DFT results

formula	space group	case	theory	remark	result	measured
CoF5Pb	P2_1/c	-	PBE+U	-	largest local spin magnetic moment μ_spin 3.240 μB	-
LaAl4	I4/mmm	-	RPBE	-	D(E) averaged from about 0.2 eV below to about 0.2 eV above EF 0.503 states/eV per atom	-
Sn	Fd-3m	at 8 GPa	DFT-r2SCAN	-	average volume per atom 30.9 Å³/atom	Sn (Fd-3m) at ambient pressure: volume 34.19 Å³/atom (diffraction)
BiIn2Sb	P4mm	under 6 GPa pressure	PBE+D3(BJ)	-	D(EF) 0.387 states/eV per atom; Fermi velocity averaged over the Fermi surface 7.287 10⁵ m/s	-
Mg4GeSiO8	I-4	-	DFT-PBEsol	doubtful	harmonic average of the effective mass of holes over crystal directions 3.489 m_0	-
N4SiTi2	I-42d	-	WC	-	calculated VBM–CBM gap 1.12 eV	-
K2GeF6	P-3m1	-	DFT-PBEsol	-	cell parameter a 5.629 Å; length of lattice vector c 4.643 Å; mass per unit volume 3.452 g/cm3; average nearest-neighbor distance 2.046 Å; d_min(F–first shell) 1.820 Å; longest F bond length in the first coordination shell 1.820 Å	a = 5.62, c = 4.65 Å (X-ray diffraction), density 3.32 g/cm³
Ga2SiO5	Pnma	-1% biaxial strain in the (010) plane	MACE-MPA-0 (machine-learned potential)	-	total energy per atom referenced to zero strain 1.529 meV per atom; ⟨σ∥⟩ (tension positive) -2.109 GPa	-